DFT results

CsScVF6 (Imma) / r2SCAN+U / theoretical smallest direct band-gap energy Eg,dir: 1.68 eV
Gd2MgO2Se2 (P4_2/nmc) / HSE06 / theoretical smallest direct band-gap energy Eg,dir: 3.51 eV
Rb2KIrF6 (C2/m) / HSE06 / theoretical smallest direct band-gap energy Eg,dir: 4.78 eV / theoretical band gap including spin-orbit coupling: 4.41 eV / theoretical minimum vertical band gap in the presence of SOC: 4.46 eV
YBi2O4Cl (P4/mmm) / HSE06 / theoretical smallest direct band-gap energy Eg,dir: 2.79 eV / theoretical band gap including spin-orbit coupling: 2.20 eV / theoretical minimum vertical band gap in the presence of SOC: 2.61 eV; vs measured: band gap = 2.5 eV (powder, diffuse reflectance)